Crystal; Space group; System; Functional; Remark; Result; experiment
rock-salt stannous telluride; -; -; LDA; -; volume 30.5 Å³/atom; volume 31.45 Å³/atom (diffraction)
GeSi2N4; Pm; +1.5% biaxial strain in the (100) plane, other dimensions held; PBEsol; -; hole mass (harmonic mean over directions) 1.159 m_e; -
CdI2-type magnesium diiodide; -; under biaxial strain of +0.8% in the (0001) plane; r2SCAN+D3(BJ); -; theoretical band gap 4.07 eV; -
TiMoC; P3m1; under biaxial strain of +2.4% in the (10-10) plane; r²SCAN; doubtful: the cells may differ in a second way, such as a distortion that only some of them made, so their differences needn't come from the stated change; "density of states within about 0.2 eV of the Fermi level 0.444 states/eV per atom; mean Fermi velocity 2.881 10⁵ m/s"; -
2H-WSe2; P63/mmc; +3% uniaxial strain along [11-20]; GFN1-xTB (tight binding); -; lowest optical phonon at the zone centre (negative if imaginary) 21.01 cm⁻¹; -
Sn₂ZrTiO₆; I4mm; -; PBEsol; -; formation energy -2.41 eV/atom; -
quartz-type beryllium difluoride; P3₁21; -; PET-MAD-S 1.6 (machine-learned potential); -; formation energy -3.52 eV/atom; formation enthalpy -1027 kJ/mol (298 K, Kubaschewski thermochemical tables)
Sn3Ge3N8; R3; -0.8% biaxial strain in the (0001) plane; HSE06@PBE; -; theoretical smallest direct gap 1.978 eV; -
AlB7N8; Amm2; -; PBE+D3(BJ); -; "lattice constant a 2.565 Å; lattice constant b 13.21 Å; lattice constant c 9.044 Å; density 2.327 g/cm³; mean distance to the nearest neighbour 1.464 Å"; -
BaPbZr₂O₆; Pmm2; ε_[001] = -1.6%, uniaxial; PBE; -; "energy relative to the unstrained cell 2.055 meV/atom; uniaxial stress, positive in tension -2.878 GPa"; -
bismuth tungsten oxide; Aea2; -; LDA; -; theoretical smallest direct gap 1.723 eV; -
BiFeO3; R3m; at 16 GPa; LDA+U; -; "density of states within about 0.2 eV of the Fermi level 0.267 states/eV per atom; spin polarisation near the Fermi level -26.84 %; largest spin moment on one atom 3.993 μB"; BiFeO3 (R3c): ordered moment 3.9 μB (for Fe, give or take 0.2, including the spin that spreads onto neighbouring oxygen, at 5 K, by inelastic neutron scattering, on a single crystal)
Mn₂ZrTiO₆; R3; under biaxial strain of +1.5% in the (0001) plane; PBE; doubtful: it includes the strain energy of another functional's geometry; energy relative to the unstrained cell -13.57 meV/atom; -
YAu₂; I4/mmm; -; PBE; -; "density of states within about 0.2 eV of the Fermi level 0.379 states/eV per atom; mean Fermi velocity 6.315 10⁵ m/s; Drude plasma energy (mean over directions) 4.755 eV; Drude plasma energy (in the basal plane) 4.640 eV; Drude plasma energy (along c) 4.977 eV; resistivity times mean free path, ρλ (mean over directions) 16.03 10⁻¹⁶ Ω m²"; -
Sb₄P₃As; Amm2; lattice fixed to that of In₄P₃As; LDA; -; density of states within about 0.2 eV of the Fermi level 0.440 states/eV per atom; -
BaPbTiSnO₆; P4/nmm; -; PBE; -; "density 7.466 g/cm³; mean distance to the nearest neighbour 2.168 Å; lattice constant a 5.762 Å; lattice constant c 8.134 Å"; -
β-InGaO₃; -; -; PET-OMat-S (machine-learned potential); -; volume 12.9 Å³/atom; InGaO3 (P63/mmc): volume 11.42 Å³/atom (diffraction)
Sn₂PbSi; P3m1; -; PBEsol; -; "density 6.150 g/cm³; mean distance to the nearest neighbour 2.671 Å; lattice constant a 4.465 Å; lattice constant c 14.79 Å; mean distance from the Pb site to its 4 nearest neighbours 2.800 Å"; -
In3Ga2Al2P7; R3m; +2.4% biaxial strain in the (10-10) plane; LDA; -; "lattice constant a 3.931 Å; lattice constant c 69.66 Å; density 3.955 g/cm³; mean distance to the nearest neighbour 2.405 Å; shortest distance from Al to its first shell of neighbours 2.377 Å; longest distance from Al to its first shell of neighbours 2.428 Å"; -
MoGaAs; I4mm; under biaxial strain of +0.8% in the (110) plane; LDA; -; volume 14.8 Å³/atom; -
HfCSi₄N₈; Pm; -; PBEsol; -; mean distance from the C site to its 4 nearest neighbours 1.592 Å; -
W₃GeSi₅; Imm2; under biaxial strain of -0.8% in the (001) plane; PET-MAD-S 1.6 (machine-learned potential); -; volume 13.4 Å³/atom; -
Zr₂CN; P4/mmm; -; LDA; -; "density of states within about 0.2 eV of the Fermi level 0.247 states/eV per atom; mean Fermi velocity 8.022 10⁵ m/s"; -
NaBiS2; R-3m; -1.5% biaxial strain in the (0001) plane; PET-OMAD-S (machine-learned potential); without LO-TO splitting; highest zone-center phonon frequency 268 cm-1; -